First-principles data

## trigonal Ba1 Cd1 O2 (space group P3121)
r²SCAN results
atomic volume: 19.6 Å^3/atom
measured: Ba1 Cd1 O2 (Pnma): volume 16.86 Å³/atom (diffraction)

## monoclinic ordered Hf0.5Zr0.5O2 (space group Pc), (001) in-plane biaxial strain of -1%
r²SCAN results
atomic volume: 11.1 Å^3/atom

## rhombohedral N1 Rb1 S3 (space group R3m)
HSE results
remark: doubtful: it relaxed to a cell whose proportions differ from the given one's by over 8%
atomic volume: 29.5 Å^3/atom

## IrPtGeSi (space group Pmc21)
GGA-PBEsol results
atomic volume: 15.1 Å^3/atom

## tetragonal Hg4 Ni1 Rh1 (space group I4/mmm)
r²SCAN results
atomic volume: 20.5 Å^3/atom

## rhombohedral F6 Rh1 Sr1 (space group R-3)
GGA-PBEsol results
remark: doubtful: two programs disagree under PBEsol
atomic volume: 16.7 Å^3/atom

## tetragonal Cl1 S1 Tb1 (space group P4/nmm)
GGA-PBEsol results
atomic volume: 20.4 Å^3/atom

## monoclinic Ag2 Al3 Cu1 O6 (space group C2/m)
LDA results
atomic volume: 10.3 Å^3/atom